Task: estimate the r²SCAN result for rhombohedral ordered YP₀.₈Sb₀.₂ in R3̄m (-1.5% biaxial strain in the (10-10) plane).
Answer: unit cell dimension a 4.076 Å, c 49.96 Å, mass density 4.845 g cm⁻³, average nearest-neighbor distance 2.830 Å, minimum distance from Y to its nearest neighbors 2.792 Å and largest Y–ligand distance in the first coordination shell 3.057 Å

Q: What does r²SCAN give for orthorhombic CuRu₄Ta₃ in Pmmm (+2% uniaxial strain along [001])?
A: The unit cell dimension a is 3.201 Å, the b-axis length is 4.306 Å, the c is 8.820 Å, the mass density is 13.80 g cm⁻³, the average nearest-neighbor distance is 2.636 Å and the minimum distance from Ta to its nearest neighbors is 2.572 Å.

Experimentally, C14H10N4O4 (P-1) has a = 3.684, b = 7.582, c = 12.451 Å (single crystal, 298 K, single-crystal X-ray diffraction, on the paper's own axes).
Task: estimate the r2SCAN+D3(BJ) result for triclinic C₁₄H₁₀N₄O₄ in P1̄ (-1.6% uniaxial strain along [100]).
Answer: unit cell dimension a 3.568 Å, b-axis length 7.529 Å, c 12.34 Å, mass density 1.543 g cm⁻³, average nearest-neighbor distance 1.139 Å and minimum distance from C to its nearest neighbors 1.079 Å

Q: What does PBEsol give for In3Ga5P6As2 in R3m?
A: The unit cell dimension a is 3.996 Å, the c is 78.78 Å, the mass density is 4.705 g cm⁻³ and the average nearest-neighbor distance is 2.425 Å.